Computed values

r2SCAN gives Ba2MgGa3 (Cm) a theoretical density of 5.08 g cm⁻³, an E_compound − E_competing phases of 56 meV atom⁻¹, a cohesive energy per atom of 2.80 eV atom⁻¹ and a density of states at the Fermi level of 0.55 per eV per atom.
HSE06 gives CuScTe2 (P3m1) a calculated electronic band gap of 0.9 eV.
r2SCAN gives rock-salt LaS (Fm-3m) an electrical resistivity due to phonon scattering at 300 K in the direction of highest conductivity, calculated with r²SCAN of 17.22 μΩ·cm.
As measured, BaSnF4 (P4/nmm) has a highest zone-centre phonon of 467 cm⁻¹ (powder, Raman at ambient pressure). r2SCAN gives tetragonal BaSnF4 an ω_max(Γ) without LO-TO splitting of 457 1/cm, a position of the strongest Raman peak between 120 and 400 cm⁻¹ of 140 1/cm, a dS/dΩ of the strongest Raman line within 120–400 cm⁻¹ of 47.1 10⁻⁹ per cm and steradian, a total Raman scattering efficiency in the 120–400 cm⁻¹ range (excluding LO modes) of 81.4 10⁻⁹ per cm and steradian and an integrated intensity of the strongest Raman peak between 120 and 400 cm⁻¹ relative to the whole spectrum of 20 %.